First-principles data

crystal; space group; case; method; remark; result; measured
AgAl₃As₂Se₂; #115; -; DFT (LDA); -; hole effective mass (harmonic mean over directions) 0.319 mₑ; -
NbTi₂Ru₃; #123; -; DFT (r2SCAN); -; formation energy from the elements -0.65 eV atom⁻¹; -
MgZn₂CdS₂Se₂; #6; -; hybrid DFT (HSE06); -; formation energy from the elements -1.00 eV atom⁻¹; -
Ag4Hg2Si2Te5Se3; P1; -; DFT (PBEsol); -; "maximum zone-centre phonon frequency ω_max of the modelled cell 397.1 cm-1; ΔH_mix relative to Ag₂HgSiTe₄ (Pmn21) and Ag₂HgSiSe₄ (Pmn21) 7.405 meV atom⁻¹; hole effective mass (harmonic mean over directions) 0.538 mₑ"; -
Na₃TeO₃F₃; #146; 3 GPa; RS-DDH; -; calculated electronic band gap 7.05 eV; -
WNb2C3; Cm; -; DFT (r2SCAN); -; volume per atom 11.2 Å³/atom; -
Si3C2; Cm; -; r²SCAN+D4; -; DOS within ~0.2 eV of EF 0.133 states/eV per atom; -
CdHg₂ZnSTe₃; #38; -; hybrid DFT (HSE06); -; formation energy from the elements -0.40 eV atom⁻¹; -
ScAl3N4; P3m1; +1% biaxial strain in the (0001) plane; DFT (r2SCAN); -; volume per atom 11.5 Å³/atom; -
Na₂CuNbS₄; #121; -; DFT (r2SCAN); doubtful; conduction-band effective mass 0.87 mₑ; -
Rb₂SBr₄I₂; #12; -; DFT (r2SCAN); doubtful; hole effective mass (harmonic mean over directions) 0.926 mₑ; -
Mg₅HgO₆; #164; -; DFT (r2SCAN); -; calculated electronic band gap 1.79 eV; -
MgZrTiO₅; #36; 4 GPa; DFT (r2SCAN); -; εs 18.5; -
Mn3Ni; Pm-3m; -; PET-OMat-S (machine-learned potential); -; bulk modulus B0 160 GPa; -
Mo₂C; #166; -; DFT (PBEsol); without LO-TO splitting; highest-frequency Γ mode without LO–TO splitting 656 cm-1; -
Mo₂VC₂; #166; -; PET-OMat-S (machine-learned potential); -; volume per atom 11.1 Å³/atom; -
CuAsS₂; #62; at the lattice parameters of CuSbS₂; HISS; -; calculated minimum vertical band gap 0.882 eV; -
ordered Mg₀.₅Hg₀.₅Se; #123; -; DFT (PBEsol); -; "DOS within ~0.4 eV of EF 0.234 states/eV per atom; maximum zone-centre phonon frequency ω_max of the modelled cell 182.5 cm-1; ΔH_mix relative to MgSe (Fm-3m) and HgSe (Fm-3m) 31.47 meV atom⁻¹"; -
SrAg₂Ga; #166; -; DFT (PBEsol); -; calculated electronic band gap 0.00 eV; -
SeOF2; P21/m; at 2 GPa; HSE06+D3; -; min. optical phonon freq. at Γ (imag. as negative) 67.70 cm-1; -
ZnN₂F₂; #12; -; rVV10; doubtful; hole effective mass (harmonic mean over directions) 3.332 mₑ; -
δ-Cr; -; -; vdW-DF3-opt2; -; volume per atom 11.4 Å³/atom; Cr (Im-3m): volume = 11.99 Å³/atom (diffraction)
Pd₄AuSn; #12; -1.5% uniaxial strain parallel to [001]; DFT (r2SCAN); -; "unit-cell parameter a 8.845 Å; cell parameter along the b axis 3.986 Å; unit-cell edge length c 5.725 Å; density 12.81 g/cm^3; average distance from each atom to its closest neighbor 2.796 Å; minimum first-shell distance around Au 2.814 Å"; -
Pb₂SnS₃; #59; -; DFT (PBEsol); -; calculated electronic band gap 0.00 eV; -
LaSc₂Zn; #99; -; DFT (PBEsol); -; resistivity ρ at 300 K 93.2 μΩ·cm; -
Cs₂GeF₂Cl₄; #139; 1 GPa; DFT (PBEsol); without LO-TO splitting; highest-frequency Γ mode without LO–TO splitting 561 cm-1; -
Sc₃ZnC; #221; -; hybrid DFT (HSE06); -; DOS within ~0.2 eV of EF 0.884 states/eV per atom; -
TaAl₂W₆Ti₃; #44; -; vdW-DF; -; DOS within ~0.4 eV of EF 0.810 states/eV per atom; -
TaWInC; #187; -; HSE03; -; calculated electronic band gap 0.00 eV; -
Mo4Ni3; P6/mmm; -; HSEsol+SOC; -; DOS within ~0.2 eV of EF 0.630 states/eV per atom; -
K2AcSbS4; P2/m; -; DFT (PBEsol); doubtful; conduction-band effective mass 0.35 mₑ; -
Hf₂Ta₃NbN₆; #187; -; DFT (PBEsol); -; "min. optical phonon freq. at Γ (imag. as negative) 63.07 cm-1; ab-plane electron-phonon resistivity at room temperature 29.16 μΩ·cm; phonon-limited resistivity along the c axis at room temperature 31.85 μΩ·cm; dimensionless electron–phonon coupling λel-ph 0.331; electron mean free path at room temperature 7.378 nm"; -